In experiments on B4C (R-3m), the formation enthalpy is -71.1 kJ/mol (298.15 K). Calculations on monoclinic B4C [Cm] with r2SCAN+rVV10 yield a ΔE_f of -0.13 eV per atom.
With r2SCAN, we obtain for monoclinic Zr5O2N [C2/c] a r2SCAN plasma frequency of 1.92 eV, a r2SCAN resistivity of a square wire of width 8 nm at 300 K of 119.1 μΩ-cm, a phonon contribution to the resistivity at 77 K (Ziman formula, r2SCAN meta-GGA) of 14.37 μΩ-cm, a τ_Drude(300 K) of 9.7 fs, a phonon-limited temperature coefficient of resistivity α (r2SCAN, 300 K) of 0.403 % per K and a ratio of the largest to the smallest principal resistivity calculated with r2SCAN of 2.62.
With strained cells' levels (r2SCAN, without spin-orbit coupling), we obtain for trigonal PdBiSbO6 [P312] a CBM deformation potential E_def of 3.3 eV.
Calculations on tetragonal palladium germanide (Pd2Ge) [I4/mmm] with r2SCAN yield a shear modulus G of 39 GPa and a modulus of elasticity of 109 GPa.
Calculations on Na12Hg [Im-3] with r2SCAN yield a computed band gap E_g of 0.00 eV.
Calculations on Ta3AlC2 [P63/mmc] with r2SCAN, for the best-conducting or the mean polarisation (remark: above a zero of ε1 at 0.19 eV that is too damped to count) yield a lowest plasmon energy ħω_p (highest-conductivity or averaged polarization) of 22.43 eV.
Calculations on rhombohedral calcium tungsten oxide (Ca3WO6) [R-3] with r2SCAN yield a density of 4.79 g/cm3, a ΔE vs. competing phases of -54 meV/atom and an E_coh per atom of 6.19 eV per atom.
With r2SCAN, we obtain for CdSnGeAsP [P1] a ΔE_f of -0.05 eV per atom.
With r2SCAN, we obtain for orthorhombic sodium copper oxide (Na2CuO2) [Immm] a mean atomic volume of 12.9 A^3/atom.
In the lab, Al2MnO4 (Fd-3m) shows a highest zone-centre phonon of 775 cm⁻¹ (single crystal, Raman). With r2SCAN+U, we obtain for Al2MnO4 spinel [Fd-3m] (remark: without LO-TO splitting) a highest Γ-point phonon frequency of 780 cm⁻¹.
Calculations on monoclinic nickel cobalt oxide (NiCo3O6) [P2/m] with r2SCAN yield a mean atomic volume of 9.0 A^3/atom.
With r2SCAN, we obtain for tetragonal holmium cadmium hydride (Ho2CdH2) [I4/mmm] a bulk modulus B of 74 GPa.
With r2SCAN, we obtain for orthorhombic strontium iron oxide (Sr4Fe4O11) [Cmmm] a ΔE_f of -2.35 eV per atom.
With revTPSS, we obtain for Fe2TiIn [Fm-3m] a mean atomic volume of 13.4 A^3/atom.
With r2SCAN, we obtain for hexagonal cesium lutetium sulfide (CsLuS2) [P6_3/mmc] a bulk modulus B of 47 GPa.
Calculations on tetragonal Ti2GeO6 [P4_2/mnm] with r2SCAN yield a mean atomic volume of 10.1 A^3/atom.
With r2SCAN+rVV10, we obtain for orthorhombic NbI2Br2 [Immm] a lattice contribution to the thermal conductivity along a at 300 K (Boltzmann transport, r2SCAN functional) of 2.62 W/(m K), a r2SCAN lattice thermal conductivity κ_L in the b direction at 300 K from the phonon Boltzmann equation of 0.66 W/(m K), a lattice thermal conductivity κ_L in the c direction at 300 K from the phonon BTE with the r2SCAN functional of 0.48 W/(m K), a phonon mean-free-path at a normalised accumulated thermal conductivity of 0.5 at 300 K (Peierls–Boltzmann equation, r²SCAN) of 12.3 nm, a Tr(κ_L)/3 of the isotopically pure material at 300 K (BTE, r2SCAN functional) of 1.26 W/(m K) and a 4-phonon to total scattering rate ratio for heat-carrying modes (phonon BTE, r2SCAN, 300 K) of 21.5 %.
Calculations on olivine Fe2SiSe4 with r2SCAN yield a shear modulus G of 28 GPa and a modulus of elasticity of 72 GPa.
With r2SCAN, we obtain for Cd2OS [Pna21] (temperature: 300) a lattice thermal conductivity κ_L in the c direction at 300 K from the phonon BTE with the r2SCAN functional of 4.29 W/(m K).
In the lab, ZnGeP2 (I-42d) shows a formation enthalpy of -96.7 kJ/mol. With HSE06, we obtain for chalcopyrite ZnGeP2 a ΔE_f of -0.28 eV per atom.
With r2SCAN, we obtain for a (33-1) slab of monoclinic cadmium zinc telluride (CdZn2Te3) [Cc] a γ_surf of 0.30 J/m^2.
With Ziman's formula (on r2SCAN's electron-phonon coupling, with PBEsol's spin-orbit correction), we obtain for hexagonal lead scandium nitride (PbSc3N2) [P6_3/mmc] a temperature coefficient of the phonon-limited resistivity at 300 K of 0.425 % per K.
Calculations on monoclinic scandium titanium nitride (Sc2TiN3) [C2/m] (spin-orbit: if heavy) with isotropic Eliashberg theory in r2SCAN yield an isotropic Eliashberg T_c of 0.3 K.
Calculations on Mn2TiO4 [P4322] with r2SCAN+U (remark: without scattering by spins) yield a κ_L along a at 300 K (BTE, r2SCAN+U) of 6.91 W/(m K), a r2SCAN+U phonon thermal conductivity in the b direction at 300 K from the Boltzmann transport equation of 6.91 W/(m K), a phonon thermal conductivity in the c direction at 300 K from the BTE with r2SCAN+U force constants of 7.29 W/(m K), a maximum directional κ_L at 300 K from the r2SCAN+U phonon Boltzmann transport equation of 7.29 W/(m K) and a r2SCAN+U BTE mean phonon thermal conductivity at 300 K neglecting phonon-isotope scattering of 7.04 W/(m K).